First-principles data

PBEsol gives brownmillerite-type In2Sr2O5 (under biaxial strain of -0.8% in the (100) plane) a volume of 15 Å³/atom. In the lab, unstrained In2Sr2O5 (Ima2) shows a volume of 15.46 Å³/atom (diffraction).
PBEsol predicts that KAgF2 (Pmma) has a volume of 16 Å³/atom.
r²SCAN+rVV10 gives VSb3Te8 (R-3m, rhombohedral) a density of states within about 0.4 eV of the Fermi level of 0.532 states/eV per atom, a spin polarisation near the Fermi level of 5.97 % and a largest spin moment on one atom of 1.850 μB.
HSE06 predicts that Al6Ag2NiCo (Amm2, orthorhombic) has a calculated band gap of 0.0 eV.
rVV10 gives NbCoSe2 (P-4m2) (+2.4% biaxial strain in the (001) plane) a calculated band gap of 0.0 eV.
PBEsol+DMFT gives Ir6Ti2B (Fm-3m, cubic) a largest lasting moment of a d shell in the paramagnet of 0.000 μB, a largest instantaneous moment of a d shell of 1.555 μB and a mass enhancement of the quasiparticles of 1.021.
HSE06 predicts that Al4CdSbAs3Se (Pm, monoclinic) (under biaxial strain of +0.75% in the (100) plane) has a calculated band gap of 1.6 eV.
PET-OMat-S (machine-learned potential) predicts that PdCo (Pnma, orthorhombic) has a volume of 13 Å³/atom.